tetragonal As1 Bi1 O4 [No. 82] by TPSS -> E_form -1.2 eV per atom [measured: As1 Bi1 O4 (phase not stated): formation enthalpy -795.21 kJ/mol (298.15 K)]
rhombohedral Pb2 Se1 Te1 [No. 166], biaxially strained by +1% in the (0001) plane by DFT (r2SCAN) -> E_strained − E_unstrained 1.291 meV/atom, half-trace of the in-plane stress tensor (compression negative) 0.666 GPa
cubic Bi1 Hf1 Li1 O6 Zr1 [No. 216], external pressure of 9 GPa by GLLB-SC -> theoretical Eg^dir 3.406 eV
tetragonal Mg1 Pb1 S1 Se1 [No. 123] by PET-OMat-S (machine-learned potential) -> lowest q = 0 optical phonon frequency ν_opt (minus sign if imaginary) -141.8 1/cm
alpha-Li2O, biaxially strained by +0.8% in the (111) plane by rigid-ion Morse (force field) -> atomic volume 8 Å3/atom [measured: unstrained Li2O (Fm-3m): volume 8.26 Å³/atom (diffraction)]
rhombohedral Ca1 Sb1 Se3 [No. 148] by PET-OMAD-S+D3(BJ) (machine-learned potential) -> K0 30 GPa
hexagonal Al1 B5 N6 [No. 189], uniaxial [1-100] strain of +3% by r2SCAN+D3(BJ) -> theoretical Eg^dir 4.353 eV
orthorhombic O2 Zr1 [No. 29], uniaxial [001] strain of -0.8% by r2SCAN+rVV10 (remark: doubtful) -> electron band mass 1.31 m₀
cubic Ge1 S1 [No. 225] by DFT (PBEsol) (remark: doubtful: it includes the strain energy of another functional's geometry) -> structural energy difference relative to the Pnma form 31.10 meV/atom
hexagonal P1 Ta1 [No. 194], external pressure of 2.5 GPa by MACE-MPA-0 (machine-learned potential) -> lowest q = 0 optical phonon frequency ν_opt (minus sign if imaginary) 98.38 1/cm
B2 MnNi [No. 221], biaxially strained by +1.2% in the (110) plane by DFT (PBE) (remark: not the ground state) -> ρ 7.658 g/cc, avg. NN distance rNN 2.502 angstrom, shortest Ni–neighbor distance in the first coordination shell 2.502 angstrom, longest Ni bond length in the first coordination shell 2.538 angstrom, ε⊥ (normal to the (110) plane) -0.947 %
hawleyite (CdS), external pressure of 4 GPa by DFT (PBE) -> atomic volume 24 Å3/atom [measured: CdS (F-43m) at ambient pressure: volume 24.81 Å³/atom (diffraction)]
S1 Se1 W1, 2D form by DFT (PBEsol) (remark: doubtful) -> electron affinity 3.3 eV
wurtzite HgSe [No. 186] by PET-MAD-S 1.6 (machine-learned potential) -> atomic volume 30 Å3/atom [measured: HgSe (F-43m): volume 27.98 Å³/atom (diffraction)]
trigonal Al2 Ga1 [No. 164] by SevenNet-l3i5 (machine-learned potential) (remark: doubtful: it relaxed to a cell whose proportions differ from the given one's by over 8%) -> atomic volume 17 Å3/atom
tetragonal Ag3 Ga3 Ta1 Y1 [No. 115], biaxially strained by +0.5% in the (110) plane by DFT (r2SCAN) -> E_strained − E_unstrained 0.452 meV/atom, half-trace of the in-plane stress tensor (compression negative) 0.779 GPa